magnesium selenite (R-3) by rev-vdW-DF2 => magnetic moment per atom 0.00 Bohr magnetons per atom
anatase titanium(IV) oxide by HSE06 => calculated band-gap energy 3.64 eV; vs measured: optical gap = 3.2 eV (the edge, not the first allowed direct transition, at room temperature, by optical absorption)
HfGeSe (P4/nmm) by r2SCAN => mass density 9.70 g/cc, decomposition energy (negative if stable) -28 meV per atom, E$_{coh}$ per atom 5.30 eV atom⁻¹, DOS at the Fermi level 0.11 per eV per atom; vs measured: density = 9.8 g/cm³ (tetragonal, X-ray density from lattice parameters)
Si: silicon with 2 C, 1 N and 1 H added, and 1 Si removed, structure e7d06c by our DFT code (PBEsol) => energy referenced to the starting point -0.52 eV
calcite-type InBO3 (R-3c) by vdW-DF-cx => atomic volume 10.5 Å³ per atom; vs measured: volume = 10.36 Å³/atom (296 K, diffraction)
TaSeS (P3m1) by r2SCAN+D4 (remark: the magnetic order is undecided) => magnetic moment per atom 0.25 Bohr magnetons per atom
Fe$_3$Pd$_2$CuSb$_3$ (Cm) by r2SCAN => formation energy from the elements 0.03 eV atom⁻¹
Cd-doped InP (1×10¹⁵ cm⁻³) under +0.35% strain by VASP (PBEsol) => impurity ionization energy 39.3 meV, root-mean-square radius 2.70 nm, temperature at which carriers freeze out 73.5 K
AlGaIn2As4 grown cation-first on AlGaAsSb that is strained by +0.25% by PBEsol => absolute barrier strain 0.659 %
ordered Cd$_{0.6}$Zn$_{0.4}$Cl$_2$ (01-18) (R-3m) by r2SCAN+rVV10 => surface energy σ 0.19 J m⁻²
AgZnF5 (P-1) by r2SCAN+rVV10 => atomic volume 13.2 Å³ per atom
LuSF (I4/m) by r2SCAN, with faces that a learned potential relaxed and DFT didn't => 5 nm particle formation energy from slabs optimized with a machine learning potential rather than DFT -3.039 eV atom⁻¹
surface of Cl–Si(O)–CH$_2$–Si–F dimers subjected to a strain of +1.2% by VASP (PBE, initial state) => right-atom Si 2p BE shift 0.58 eV
Ba$_3$Mo$_4$Ru$_2$P$_6$ (001) (I4/mmm) by PBE => surface energy σ 0.63 J m⁻²
Ru$_3$Pd-covered ruthenium (0001) strained by −1% and held at 25 °C under 10 Pa by VASP (RPBE) => minimum exchange energy with the second layer 1.20 eV, ΔE‡(O + H) 1.46 eV, barrier for the reaction of OH with atomic hydrogen 1.16 eV, log10 of the surface cleaning time in seconds 10.0
Y$_3$MgNi$_2$Cu (Pmmn) by r2SCAN => formation energy from the elements -0.24 eV atom⁻¹